HSE06 predicts that rhombohedral AlO$_{3}$Sc (R3c, rhombohedral) has a theoretical band gap of 6.7 eV.
r2SCAN predicts that rhombohedral EuO$_{6}$Sr$_{2}$Ta (R$\bar{3}$, rhombohedral) has a density of 6.92 g/cm³, an energy above competing phases of 11 meV/atom and a cohesive energy of 6.33 eV/atom.
a search for other structures (r²SCAN, from learned potentials' guesses) predicts that rhombohedral Ba$_{3}$Er$_{2}$O$_{6}$ (R$\bar{3}$c, rhombohedral) has a height above the crystal of the lowest other structure that a search finds of 56 meV per atom.
r2SCAN gives hexagonal Bi$_{4}$NaY$_{3}$Zn$_{2}$ (P6$_{3}$/mmc, hexagonal) a formation energy of -0.7 eV per atom.
Experimentally, P2Zn (P41212) has a volume of 19.99 Å³/atom (diffraction). HSEsol gives orthorhombic P$_{2}$Zn (Pna2$_{1}$, orthorhombic) a volume of 19 Å³ per atom.
HSEsol predicts that trigonal CsHf$_{2}$LuO$_{6}$ (P$\bar{3}$m1, trigonal) has a formation energy of -3.3 eV per atom.
Measurements on B2O3 (phase not stated) find a formation enthalpy of -1273 kJ/mol (298 K). r2SCAN gives B2O3 (Cc) a formation energy of -2.5 eV per atom.
PBE with independent particles and HSE06's gap, at long wavelengths predicts that rhombohedral Dy$_{4}$O$_{9}$Ra$_{3}$ (R32, rhombohedral) (gap: HSE06, wavelength: 589, thickness: 500) has a long-wave refractive index by independent particles of 2.01 and a long-wave birefringence by independent particles of 0.050.
r2SCAN predicts that rhombohedral Cs$_{3}$F$_{6}$Y (R$\bar{3}$, rhombohedral) has a density of 3.83 g/cm³ and a cohesive energy of 4.69 eV/atom.
HSE06 predicts that tetragonal CoH$_{5}$Sr$_{2}$ (P4/nmm, tetragonal) has a theoretical least direct gap of 1.24 eV.
r2SCAN gives tetragonal CoGa$_{4}$IrSc (P4/mmm, tetragonal) a density of 9.07 g/cm³, a cohesive energy of 4.43 eV/atom and a states at Fermi level of 0.424 per eV per atom.
r2SCAN gives tetragonal Ag$_{4}$Al$_{3}$Li$_{3}$Pd$_{2}$ (I4/mmm, tetragonal) a bulk modulus of 92 GPa.